Li4SiGeS6 (Cm), -1.5% biaxial strain in the (001) plane | rSCAN | computed smallest valence-to-conduction band gap at the same k-point: 1.639 eV
sodium copper selenide (NaCuSe) (Cmme, #67), (001) in-plane biaxial strain of +2%, no out-of-plane cell relaxation | DD-r²SCANH | computed smallest valence-to-conduction band gap at the same k-point: 3.852 eV | median energy of optical transitions: 6.670 eV
Sr3Y2Cu2O5Se2 (I4/mmm, #139), keeping the Sr3Sc2Cu2O5Se2 lattice | HSE06 | computed smallest valence-to-conduction band gap at the same k-point: 2.444 eV
tin mercury sulfide (SnHg3S4) (P-43m, #215), (001) biaxial strain, ε = +1% | CAM-B3LYP+SOC | computed smallest valence-to-conduction band gap at the same k-point: 4.101 eV
CaSnO3 (R-3), -3% biaxial strain in the (0001) plane | HSE06 | computed smallest valence-to-conduction band gap at the same k-point: 5.440 eV | total energy per atom referenced to zero strain: 25.13 meV/atom | direction-averaged in-plane stress σ_ip (positive for tension): -9.986 GPa
CuBC4N4 (P-43m, #215) | LDA | computed smallest valence-to-conduction band gap at the same k-point: 3.364 eV
yttrium gallium oxide (YGaO3) (Imma, #74) | r2SCAN | computed smallest valence-to-conduction band gap at the same k-point: 4.667 eV
bismuth indium gallium telluride (BiIn2GaTe6) (Cm, #8) | HSE06+D3(BJ) | computed smallest valence-to-conduction band gap at the same k-point: 1.135 eV
lithium barium silver phosphide (LiBa2AgP2) (P-6m2, #187) | HSE06 | computed smallest valence-to-conduction band gap at the same k-point: 1.378 eV
Sn2SeSO10 (C2, #5), pressure: 4.5 GPa | TASK | computed smallest valence-to-conduction band gap at the same k-point: 4.089 eV
mercury chloride (HgCl2) (Pnma, #62) | LDA | computed smallest valence-to-conduction band gap at the same k-point: 2.626 eV [experiment: optical gap = 4.45 eV (300 K, optical absorption edge)]
monoclinic Ga2S3 (Cc), +3.6% biaxial strain in the (001) plane, other dimensions held | HSE06 | computed smallest valence-to-conduction band gap at the same k-point: 2.888 eV | total energy per atom referenced to zero strain: 8.315 meV/atom | direction-averaged in-plane stress σ_ip (positive for tension): 1.804 GPa [experiment: unstrained Ga2S3 (Cc): band gap = 3.2 eV]